Simulation summary

crystal & symmetry & system & theory & remark & result & observed \\
\hline
ordered Ge0.25Si0.75O2 & P3, trigonal & - & PBEsol & - & volume 16.3 Å^3/atom & - \\
MgZn3O4 & P3m1 & - & PBE & - & min. optical phonon freq. at Γ (imag. as negative) 72.62 cm-1 & - \\
ordered CdSe0.75Te0.25 & Pmm2, orthorhombic & - & Stillinger-Weber (force field) & - & bulk modulus K 50 GPa & - \\
spinel CdGa2O4 & Fd-3m, cubic & - & HSE06@PBE & - & computed smallest direct gap 3.301 eV & band gap 3.5 eV (powder, diffuse reflectance) \\
bismuth indium gallium oxide (BiIn2GaO6) & R3, rhombohedral & - & PBE & - & mass per unit volume 7.522 g cm⁻³; average nearest-neighbor distance ⟨dNN⟩ 2.101 angstrom; a 5.569 angstrom; cell length c 14.90 angstrom; avg. NN distance at the Bi site (6 neighbors) 2.413 angstrom & - \\
zinc hafnium tin oxide (Zn2HfSnO6) & R3, rhombohedral & +2.4% equibiaxial strain in (11-20), other strain components zero & PBEsol & - & computed smallest direct gap 2.571 eV & - \\
ordered Ge0.75Si0.25 & P63mc, hexagonal & - & PBE & doubtful: the gap is so narrow that the bands may be crossed or inverted & computed band gap 0.07 eV & - \\
Ni-Cu compound NiCu & Pm-3m, cubic & - & PBE & - & avg. Fermi velocity vF 2.155 10⁵ m/s; largest local spin magnetic moment μ_spin 0.172 μB & - \\
Pb3TaPO8 & R3m & - & vdW-DF-cx & doubtful: it includes the strain energy of another functional's geometry & formation enthalpy -2.01 eV atom⁻¹ & - \\
matlockite (PbFCl) & P4/nmm, tetragonal & -0.75% (001) biaxial strain & CHGNet 0.3.0 (machine-learned potential) & - & volume 20.9 Å^3/atom & unstrained PbFCl (P4/nmm): volume 20.40 Å³/atom (diffraction) \\
ordered Sn0.5Si0.5C & P3m1, trigonal & +3% axial strain in the [1-100] direction & PET-MAD-S 1.6 (machine-learned potential) & - & volume 13.4 Å^3/atom & - \\
Nb4CN3 & Cmmm, orthorhombic & - & PBEsol & - & DOS near EF (about ±0.2 eV) 0.420 states/eV per atom & - \\